According to r2SCAN meta-GGA, SrNbN2 in P4/nmm has a volume of 16 Å³/atom.
At the HSE06 hybrid DFT level, MgO2 in P63/mmc shows a volume of 10 Å³/atom.
At the r2SCAN meta-GGA level, MgAgAl in Amm2 shows a volume of 18 Å³/atom.
According to r2SCAN+rVV10, ZnIn2S4 in P3m1 has a volume of 22 Å³/atom. In the lab, ZnIn2S4 (R3m) shows a volume of 22.65 Å³/atom (diffraction).
At the r2SCAN meta-GGA level, RbLi2P in Pmmn shows a volume of 23 Å³/atom.
At the r2SCAN+D4 level, Li2C3O6(OH)2 in C2/m shows a volume of 12 Å³/atom.
According to r2SCAN+rVV10, NbO2F in P-6m2 has a volume of 16 Å³/atom.
According to r2SCAN+rVV10, AsTeI in R3m has a volume of 32 Å³/atom.
At the DFT-LDA level, LiGeSb in F-43m shows a volume of 20 Å³/atom.
According to r2SCAN+rVV10, NbSeS in P-3m1 has a volume of 21 Å³/atom.
According to r2SCAN meta-GGA, Ba2(CN2)F2 in Fmm2 has a volume of 19 Å³/atom.
At the r2SCAN meta-GGA level, NbP in P63/mmc shows a volume of 16 Å³/atom.
According to r2SCAN+rVV10, TlIn3I4 in Pmm2 has a volume of 37 Å³/atom.
At the r2SCAN meta-GGA level, PbBiO2Br in P3m1 shows a volume of 21 Å³/atom.
At the r2SCAN meta-GGA level, LiMgIrH6 in F-43m (no spin) shows a volume of 8 Å³/atom.
According to r2SCAN+rVV10, Ba2InSbSe5 in Cmc21 has a volume of 30 Å³/atom. In experiments on it, the volume is 29.56 Å³/atom (153 K, diffraction).
At the r2SCAN meta-GGA level, Sr3MgP in Pm-3m shows a volume of 41 Å³/atom.
According to r2SCAN meta-GGA, CsSbO2 in C2/c has a volume of 24 Å³/atom.
At the r2SCAN+D4 level, Al2(CN2)Br4 in C2/m shows a volume of 27 Å³/atom.
According to r2SCAN+rVV10, Na2TiBr6 in P-31m has a volume of 28 Å³/atom.
At the r2SCAN meta-GGA level, Li2MgBr4 in Pc shows a volume of 29 Å³/atom.
At the r2SCAN meta-GGA level, Ti2B2N in R-3m shows a volume of 9 Å³/atom.
According to r2SCAN meta-GGA, LaY2Ga in P4/mmm has a volume of 28 Å³/atom.
At the r2SCAN meta-GGA level, LiB3 in P4/mbm shows a volume of 9 Å³/atom.
According to r2SCAN meta-GGA, Y2MoO3(SeO3)3 in P-1 has a volume of 13 Å³/atom. As measured, it has a volume of 13.04 Å³/atom (298 K, diffraction).
At the r2SCAN meta-GGA level, rock-salt SrTe shows a volume of 38 Å³/atom.
At the r2SCAN meta-GGA level, TiPN3 in C2/c shows a volume of 10 Å³/atom.
At the r2SCAN meta-GGA level, La2HgThO6 in P63/mmc shows a volume of 18 Å³/atom.
At the r2SCAN+rVV10 level, HfGeAs2Te6 in Cm (no spin) shows a volume of 30 Å³/atom.
According to r2SCAN meta-GGA, ordered TaNiGe0.125Si0.875 in Pm has a volume of 13 Å³/atom.
At the r2SCAN+rVV10 level, CrSeCl in Pmmn shows a volume of 21 Å³/atom.
At the r2SCAN+rVV10 level, Ga(NH2)F2 in C2/m shows a volume of 10 Å³/atom.